DFT results

Ba₄Bi₂Te in I-42d by r2SCAN => shear modulus 17 GPa, modulus of elasticity 41 GPa
RaAt₂ in Fm-3m by r2SCAN => mass per unit volume 6.47 g cm⁻³, energy above the convex hull of competing phases 12 meV atom⁻¹
Sr₃Mo₂Al₃ in Pmmn by r2SCAN => formation energy -0.2 eV per atom
Mg₃TiO₄ in P-3m1 by r²SCAN+U (remark: the magnetic order is undecided) => largest atom-resolved magnetic moment 1.32 Bohr magnetons, volume magnetization μ0M 0.10 T, energy advantage of parallel spin alignment over the best alternative arrangement -59 meV per magnetic atom
TiTaO4 in Pmma by r²SCAN+U (remark: the magnetic order is undecided) => magnetic moment per atom 0.1 μB per atom
Y6O8(O2) in C2/m by r2SCAN => mass per unit volume 5.38 g cm⁻³, energy above the convex hull of competing phases 45 meV atom⁻¹, atomisation energy per atom 6.91 eV per atom
Nb4Fe4Ge3Si4 in I4/mmm by r2SCAN => largest atom-resolved magnetic moment 1.91 Bohr magnetons, volume magnetization μ0M 0.00 T, Fermi-level spin polarization magnitude 0.00 %, energy advantage of parallel spin alignment over the best alternative arrangement -43 meV per magnetic atom
CaSn2O4 in Imma, (103) surface by r2SCAN => surface formation energy 0.7 J/m²
SeO in P1 by r²SCAN+rVV10 => average volume per atom 17 Å3/atom
Mn4Zn5Ga in P4/m by r2SCAN => average volume per atom 14 Å3/atom
Ta₃Bi₅ in Pmma by r²SCAN+rVV10 => magnetic moment per atom 0.0 μB per atom
Nb₂NiAl₃ in P6₃/mmc by r2SCAN => magnetic moment per atom 0.0 μB per atom
Zr3O in Cmmm by r2SCAN => shear modulus 80 GPa, modulus of elasticity 201 GPa
MnFe in Pm-3m by r2SCAN => largest atom-resolved magnetic moment 3.26 Bohr magnetons, volume magnetization μ0M 0.00 T, Fermi-level spin polarization magnitude 0.00 %, energy advantage of parallel spin alignment over the best alternative arrangement -123 meV per magnetic atom
NbV₂C₂Se₂ in P-3m1, double counting: fixed, bands: pbesol, kelvin: 600 by PBEsol+DMFT at 600 K with a fixed double counting => magnetic-ion PDOS normalized to the total DOS at the poorer DMFT gap edge (0 when the gap is absent or determined by a wide band) 0.00 %
Ti₂MoCr in Cmmm by r2SCAN => magnetic moment per atom 0.0 μB per atom
CsNaLiYBi₂ in Pbcm by r2SCAN => computed direct band gap 1.19 eV
gray As in R-3m by r²SCAN+rVV10 => average volume per atom 22 Å3/atom; vs observed: volume 21.52 Å³/atom (299 K, diffraction)
CaCoCrWSe6 in P-1 by r2SCAN => formation energy -0.9 eV per atom
RbAlSiTe₄ in I222, (0 1 0) surface plane by r2SCAN => surface formation energy 0.1 J/m²
Y₂MgO₄ in Cmc2₁ by r2SCAN => magnetic moment per atom 0.0 μB per atom
SbI₃F₆ in C2 by optB86b-vdW => magnetic moment per atom 0.0 μB per atom
Si₂Sb₃ in C2/c by r²SCAN+rVV10 => average volume per atom 27 Å3/atom
ordered Sb₂Se₁.₅S₁.₅ in P2₁/m by r²SCAN+rVV10 => formation energy -0.3 eV per atom